Simulation summary

WMoSi4 (P4/mmm) was studied in rSCAN, where its theoretical band gap equals 0.0 eV.

O3-NaRhO<sub>2</sub> (+1% biaxial strain parallel to (11-20)) was studied in PBEsol on HSE06 bands + SOC, where its electron mobility at 300 K (mean over directions) equals 44.11 cm²/(V s), its electron mobility at 300 K (in the strained plane, on average) equals 46.93 cm²/(V s) and its electron mobility at 300 K (normal to the strained plane) equals 38.49 cm²/(V s).

InAuPdSb (No. 156) was studied in PET-OMat-S (machine-learned potential), where its shear modulus (Hill average) equals 17.37 GPa, its Young's modulus (Hill average) equals 48.57 GPa, its elastic constant C11 equals 87.86 GPa, its elastic constant C12 equals 70.63 GPa, its elastic constant C13 equals 68.22 GPa and its elastic constant C33 equals 138.1 GPa.

wurtzite gallium nitride (No. 186) (under uniaxial strain of -1% in the [0001] direction) was studied in GFN1-xTB (tight binding), where its volume equals 13 Å³ per atom. Experiment gives unstrained GaN (P63mc) a volume of 11.52 Å³/atom (diffraction).

InAl<sub>2</sub>PAs<sub>2</sub> (No. 119) (+1.5% biaxial strain in (001), no Poisson relaxation) was studied in B3LYP, where its theoretical band gap equals 2.3 eV.

ordered Sc<sub>0.75</sub>Al<sub>0.25</sub>N (No. 166) was studied in PBEsol (remark: without LO-TO splitting), where its highest zone-center phonon equals 695 cm⁻¹.

hcp zinc was studied in PBEsol+D3(BJ), where its mean Fermi velocity equals 14.11 10⁵ m/s, its Drude plasma energy (mean over directions) equals 9.346 eV, its Drude plasma energy (in the basal plane) equals 8.165 eV, its Drude plasma energy (along c) equals 11.35 eV, its resistivity times mean free path, ρλ (mean over directions) equals 9.002 10⁻¹⁶ Ω m² and its resistivity times mean free path, ρλ (in the basal plane) equals 11.19 10⁻¹⁶ Ω m². As measured, it has a plasma energy of 10 eV.

Within r2SCAN, Hf3MoN4 (P-6m2) (on the lattice of Nb3MoN4) is found to have a density of states within about 0.2 eV of the Fermi level of 0.473 states/eV per atom.

Within PBEsol, TiNbRu<sub>2</sub> (No. 123) is found to have a bulk modulus of 245 GPa.

α-quartz silica (No. 152) (under uniaxial strain of +3.6% in the [0001] direction) was studied in non-SCC DFTB (tight binding), where its volume equals 13 Å³ per atom. Experiment gives unstrained SiO2 (P3121) a volume of 12.62 Å³/atom (diffraction).

TaPt<sub>2</sub>Al (No. 123) was studied in r2SCAN (remark: without LO-TO splitting), where its highest zone-center phonon equals 311 cm⁻¹.

Within PET-OMat-S (machine-learned potential), rutile zinc fluoride (No. 136) is found to have a mean lattice thermal conductivity at 300 K of 6.338 W/(m K), a lattice thermal conductivity across the c axis at 300 K of 5.653 W/(m K), a lattice thermal conductivity along the c axis at 300 K of 7.708 W/(m K) and a mean lattice thermal conductivity at 300 K with a single isotope of each element of 6.395 W/(m K).

2H-SnS2 (P-3m1) was studied in PBE+rVV10L, where its volume equals 24 Å³ per atom.

NaI (Fm-3m) (at 1.5 GPa) was studied in PET-OMAD-S (machine-learned potential) (remark: without LO-TO splitting), where its highest zone-center phonon equals 138 cm⁻¹. In experiments on NaI (Fm-3m), the highest zone-centre phonon is 115 cm⁻¹ (film, far-infrared transmission).

barium monogermanide (BaGe) (No. 63) was studied in PBEsol (remark: doubtful), where its phonon-limited resistivity at 300 K equals 67 μΩ cm.

rock-salt NaF (Fm-3m) was studied in LDA (remark: without LO-TO splitting), where its highest zone-center phonon equals 278 cm⁻¹. Experiment gives it a highest zone-centre phonon of 250.5 cm⁻¹.